Simulation summary

* InGa5N6 (P3m1), biaxially strained by +3% in the (0001) plane, cell otherwise fixed: LAK calculated energy band gap 1.4 eV
* GeSe (germanium monoselenide), 2D slab, +3% in-plane biaxial strain: PET-OMAD-S (machine-learned potential) (remark: without LO-TO splitting) top zone-centre optical mode 239 cm^-1
* In3AlN4 (Pm), biaxially strained by +1.5% in the (100) plane, cell otherwise fixed: PBE0@PBE calculated energy band gap 1.9 eV
* GeHgSTe (P4/mmm): PET-MAD-S 1.6 (machine-learned potential) B_0 61 GPa
* anatase-type stannic oxide: DFT (LDA) calculated energy band gap 1.7 eV; vs experiment: SnO2 (phase not stated): band gap 3.5 eV (before swift heavy ion irradiation)
* LiBiO2 (R-3m): DFT (r2SCAN) V/N 13 Å^3/atom; vs experiment: LiBiO2 (Ibam): volume 14.51 Å³/atom (diffraction)
* tausonite (STO), uniaxial strain ∥ [111]: +1.5%, transverse dimensions constant: hybrid DFT (HSE06) calculated lowest direct band-gap energy E_dir 3.699 eV; vs experiment: unstrained SrTiO3 (cubic perovskite, Pm-3m): smallest direct gap 3.75 eV
* CO2 (P3221), at 2.5 GPa: HSE06@PBE calculated energy band gap 8.6 eV